| Compound | Space group | measured | Functional | Volume per atom [Å³ per atom] |
|---|---|---|---|---|
| Al2CdGeN4 | #7 | - | DFT (r2SCAN) | 11.7 |
| FeMn2O6 | #7 | - | r2SCAN+U | 9.3 |
| ZrGeTe | #164 | ZrGeTe (P4/nmm): volume = 21.42 Å³/atom (diffraction) | DFT (PBE) | 26.4 |
| MnCrSbO6 | P42nm | - | DFT (r2SCAN) | 10.2 |
| Na4CuF5 | R-3m | - | r2SCAN+rVV10 | 12.6 |
| GdRbS4 | #125 | - | DFT (r2SCAN) | 24.8 |
| NiCaC2 | #1 | - | DFT (PBE) | 12.7 |
| Ta4B3C2 | Cmcm | - | DFT (PBE) | 10.6 |
| Bi2Ba4O9 | #164 | - | DFT (r2SCAN) | 18.0 |
| Sn2Ni2Ac | #129 | - | DFT (r2SCAN) | 21.3 |
| PbFCl-type CaBrF | - | - | DFT (r2SCAN) | 20.6 |
| Ni3CoFe4 | #123 | - | DFT (r2SCAN) | 11.3 |